Calculated properties

WC predicts that the MnP-type IrSi(001) surface (12.6-Å-thick slab) has a density of states N(E) averaged over approximately EF ± 0.2 eV of 0.441 states/eV per atom. PBE+D3 gives the (001) surface of GeSiO4 (P21) (14.1 Å film) an EA of 5.10 eV. DFT (PBEsol) predicts that the neutral point defect V_Te in TaNbSe2Te2 (P-6m2, no. 187) (supercell of 24 atoms) (remark: doubtful) has a density of states N(E) averaged over approximately EF ± 0.4 eV of 0.690 states/eV per atom. DFT (LDA) predicts that LaMn2Ge (R-3m, no. 166) has a mean atomic volume of 18.2 A^3/atom. DFT (PBEsol) gives the point defect In_Ge in BaTiGe (P4/nmm, no. 129) (doped with 25% indium and biaxially strained by -1.6% in the (001) plane) a density of states N(E) averaged over approximately EF ± 0.4 eV of 1.340 states/eV per atom. DFT (PBE) predicts that the fluorite CdF2(110) surface (9.4-Å-thick slab) has an E_vac − E_VBM of 7.01 eV. As measured, CdF2 (Fm-3m) has an ionisation energy of 11.7 eV (photoemission threshold, UPS). PBE0@PBE gives Cs2CdF4 (I4/mmm, no. 139) a computed VBM–CBM gap of 6.77 eV. DFT (PBE) predicts that Zn6WTeN8 (Pm) (remark: doubtful: it includes the strain energy of another functional's geometry) has an energy of mixing ΔE_mix (reference states: Zn3WN4 and Zn3TeN4, both in space group Pmn21) of 2.133 meV per atom. DFT (PBEsol) predicts that the RuIrGaAl(110) surface (P4mm, no. 99) (8.5-Å-thick slab) has a specific surface energy of 2.22 J/m2. DFT (r2SCAN) gives the N-melilite La2Si3N4O3(100) surface (3.9-Å-thick slab) an EA of 1.49 eV. HSE06@PBE gives CaCdC2O6 (P21/c, no. 14) a computed VBM–CBM gap of 5.69 eV. DFT (r2SCAN) predicts that the point defect As_S (site 1 of 3) in SnGeS3Se (P1, no. 1) (1-in-18 replacement) has a lattice parameter a of 5.798 angstrom, a length of lattice vector b of 5.884 angstrom, a lattice constant c of 6.278 angstrom, an average distance from the dopant site to its 2 nearest neighbors of 2.521 angstrom and a change in cell volume per atom of -0.217 %. GW (G0W0@PBE) gives YScAl2O6 (R32, no. 155) a computed VBM–CBM gap of 6.38 eV. PET-OMat-S+D3(BJ) (machine-learned potential) predicts that Bi2Sb4Se2Te7 (C2/m) (remark: without LO-TO splitting) has a top zone-centre optical mode of 168 1/cm. DFT (PBE) predicts that Pt4SiGe3 (Pm, no. 6) (remark: doubtful: it includes the strain energy of another functional's geometry) has an energy of mixing ΔE_mix (reference states: PtSi and PtGe, both in space group Pnma) of 4.415 meV per atom. DFT (PBE) gives the neutral point defect V_Sn (site 1 of 2) in Sn2GeSiO8 (Cmm2, no. 35) (supercell of 24 atoms) a cell spin magnetic moment of 3.966 μB and a highest spin moment of any atom of 0.392 μB. hybrid DFT (HSE06) gives the InGaAlAs3(11-20) surface (P3m1, no. 156) (6.2-Å-thick slab) a computed minimum vertical band gap of 1.276 eV. revPBE gives the α-PbO2-type TiO2(100) surface (6.9-Å-thick slab) a computed VBM–CBM gap of 2.56 eV. Experimentally, TiO2 (Pbcn) has a band gap of 3.18 eV (powder, nanostructure, valence-loss EELS and UV-VIS diffuse reflectance). DFT (PBE) predicts that the Sn2GeSi(110) surface (C2/m, no. 12) (film thickness: 6.1 Å, termination: H) has an E_vac − E_VBM of 5.14 eV. DFT (LDA) gives a nanosheet of Sn2S3Se (Pm, no. 6) (1 layer thick) (remark: doubtful) an EA of 5.50 eV. PET-MAD-S 1.6 (machine-learned potential) predicts that the neutral point defect In_Ca (12-fold site) in CaIn (I4/mmm, no. 139) (In-rich environment, 32 atoms per supercell) has an E_form of -0.01 eV. MS2 predicts that BaPbO3 (Imma, no. 74) has a mean atomic volume of 15.9 A^3/atom. When it is measured, the volume is 15.44 Å³/atom (diffraction). MACE-MPA-0+D3(BJ) (machine-learned potential) gives Bi2ScAlO6 (R3, no. 146) a formation energy of -2.46 eV per atom. DFT (r2SCAN) predicts that the PdNiSi2(010) surface (Pmn21, no. 31) (10.7-Å-thick slab) has a workfunction of 4.79 eV.